GGA-PBE run on Sn3STe2 (P-3m1), uniaxially strained by +2% along [0001] finished: strain energy = 1.600 meV/atom, uniaxial normal stress (compression negative) = 0.898 GPa
GGA-PBE run on CsCl-type RuSi (Pm-3m), +3.6% shear strain between [001] and [110] finished: lowest ω_opt(Γ) (< 0 if imaginary) = 179.9 cm^-1
PET-OMat-S (machine-learned potential) run on In4Ga3PAs6 (R3m), uniaxially strained by -1.5% along [0001] finished: strain energy = 1.828 meV/atom, uniaxial normal stress (compression negative) = -1.452 GPa
mBJ run on Ga2AlPAs2 (Imm2), ε_biax = +1% in the (001) plane, all other strains zero finished: direction-averaged hole mass mh (harmonic mean) = 0.273 m_0
PBE+D3(BJ) run on 1T-NbSe2 (P-3m1) (remark: without LO-TO splitting) finished: top zone-centre optical mode = 310 cm^-1
GGA-PBEsol run on W3Mn (R-3m) finished: E_form = 0.11 eV per atom
optB88-vdW run on Sn4C3Ge (P3m1) finished: E_form = 0.78 eV per atom
r²SCAN run on Bi3SbTe6, 2D sheet, -3% in-plane biaxial strain finished: EA = 3.70 eV
GGA-PBEsol run on HfTi3O8 (C2/m), +1.2% biaxial strain in the (001) plane finished: V/N = 10.9 Å3/atom
HSE run on NaFeSn2O6 (C2/c), ferromagnetic (001) planes stacked antiferromagnetically finished: calculated electronic band gap = 3.51 eV
DFT-LDA run on Rb2Te (P63/mmc), at a pressure of 4.5 GPa finished: lowest ω_opt(Γ) (< 0 if imaginary) = 52.40 cm^-1
SevenNet-0 (machine-learned potential) run on Cr3GaP (Pm-3m) finished: elastic constant C11 = 332.4 GPa, elastic constant C12 = 57.85 GPa, elastic constant C44 = -0.96 GPa
r²SCAN run on Tl3Ga3Se2STe3, 2D sheet (remark: doubtful) finished: work function = 4.94 eV
GGA-PBEsol run on ScInO3 (R3c), -1.2% biaxial strain in the (0001) plane finished: lattice parameter a = 5.335 Å, c-axis lattice parameter = 14.59 Å, density = 5.755 g/cm3, average nearest-neighbor distance ⟨dNN⟩ = 2.060 Å, minimum distance from Sc to its nearest neighbors = 2.046 Å, largest Sc–ligand distance in the first coordination shell = 2.181 Å
r²SCAN run on LaLuAl2O6 (P-3m1), +0.75% (11-20) biaxial strain finished: lattice parameter a = 3.552 Å, c-axis lattice parameter = 11.49 Å, density = 6.188 g/cm3, average nearest-neighbor distance ⟨dNN⟩ = 1.941 Å, minimum distance from Al to its nearest neighbors = 1.783 Å, largest Al–ligand distance in the first coordination shell = 1.804 Å
PET-MAD-S 1.6 (machine-learned potential) run on Mg2Hg4S3Se3 (P3m1) finished: shear modulus (VRH average) = 14.93 GPa, E_VRH = 40.74 GPa, elastic constant C11 = 70.60 GPa, elastic constant C12 = 43.41 GPa, elastic constant C13 = 34.85 GPa, elastic constant C33 = 84.35 GPa
GGA-PBEsol run on ScInN2 (P3m1) finished: calculated direct gap Eg,dir = 1.339 eV
GGA-PBE run on Sb3InSe2Te4, sheet, +1.5% uniaxial strain in its plane, at right angles to a shortest lattice vector (remark: doubtful) finished: ionisation energy = 4.97 eV
AM05 run on face-centered cubic Ir finished: V/N = 13.9 Å3/atom [expt.: volume 14.15 Å³/atom (diffraction)]
GGA-PBE run on TiRe12Mn4Ru12 (I-43m) finished: V/N = 14.8 Å3/atom
r2SCAN+rVV10 run on Sn2GeMgO4, 2D sheet, ε = +1.6% along the shortest lattice translation, zero transverse strain (remark: doubtful) finished: EA = 2.08 eV
MACE-MPA-0 (machine-learned potential) run on GeGaSbSe4 (I-4m2) finished: V/N = 24.5 Å3/atom
PBE+D3(BJ) run on B2NP (C2/m), at a pressure of 1 GPa finished: V/N = 11.6 Å3/atom
AM05 run on Li2I3 (R-3c), at a pressure of 8 GPa finished: electronic density of states near the Fermi level (within about 0.2 eV) = 0.516 states/eV per atom